{"formula": "rhombohedral magnesium zirconate", "sg": "R3c, No. 161", "xc": "PET-OMat-S (machine-learned potential)", "volume [Å³/atom]": 11.8}
{"formula": "rock-salt KCl", "sg": "Fm-3m", "xc": "PW91", "volume [Å³/atom]": 31.9, "observed": "volume = 31.15 Å³/atom (diffraction)"}
{"formula": "monoclinic KCu3S2", "sg": "C2/m, No. 12", "xc": "PET-OMAD-S (machine-learned potential)", "volume [Å³/atom]": 17.2, "observed": "volume = 18.23 Å³/atom (diffraction)"}
{"formula": "rhombohedral Zn5Se4Te", "sg": "R3m, No. 160", "xc": "LDA", "volume [Å³/atom]": 22.7}
{"formula": "monoclinic Li2GeSe3", "sg": "Cc, No. 9", "xc": "PBE", "volume [Å³/atom]": 24.4}
{"formula": "zinc-blende magnesia", "xc": "PBE", "volume [Å³/atom]": 12.2, "observed": "MgO (Fm-3m): volume = 9.34 Å³/atom (diffraction)"}
{"formula": "rhombohedral TlInP2", "sg": "R3m, No. 160", "xc": "SevenNet-l3i5 (machine-learned potential)", "volume [Å³/atom]": 27.2}
{"formula": "tetragonal SnPb2GeSe4", "sg": "P4/mmm, No. 123", "xc": "optB88-vdW", "volume [Å³/atom]": 28.5}